Calculated properties

Task: estimate the MN15-L result for Au substituting for Cu in stannite Cu2CdGeSe4 [I-42m] (25% Au).
Answer: calculated maximum bandgap in the neighbourhood of the Fermi energy 0.206 eV and calculated energy separation between the highest filled and lowest empty states 0.206 eV
In experiments on undoped Cu2CdGeSe4 (I-42m), the band gap is 1.29 eV (300 K).

Task: estimate the HISS result for Ga5N2P2As [Imm2].
Answer: CBM effective mass 0.15 m₀

Q: What does DFT-PBEsol give for KV2Cl6 [P-31m]?
A: The total magnetic moment per atom is 0.56 μB/atom.

Q: What does PET-OMat-S (machine-learned potential) give for Mn3B2 [P4/mbm]?
A: The E_form is -0.42 eV/atom.

Task: estimate the DFT-PBEsol result for the (001) surface of TaRhP [Pnma] (3.6 Å film).
Answer: work function 4.05 eV

Q: What does DFT-r2SCAN give for ordered Ca2Sn0.5Ge0.5Te3 [C2/m]?
A: The Debye temperature from elastic constants is 243.2 K.

Q: What does DFT-r2SCAN give for a Li4BaBi2(10-11) slab [R-3m] (12.4 Å thick)?
A: The VBM depth below vacuum is 3.21 eV.

Q: What does DFT-PBEsol give for a MnRhTe(110) slab [F-43m] (6.4 Å thick)?
A: The ⟨dNN⟩ is 2.557 angstrom, the slab thickness d between the centres of the outermost atoms is 4.603 angstrom and the minimum interatomic distance is 2.467 angstrom.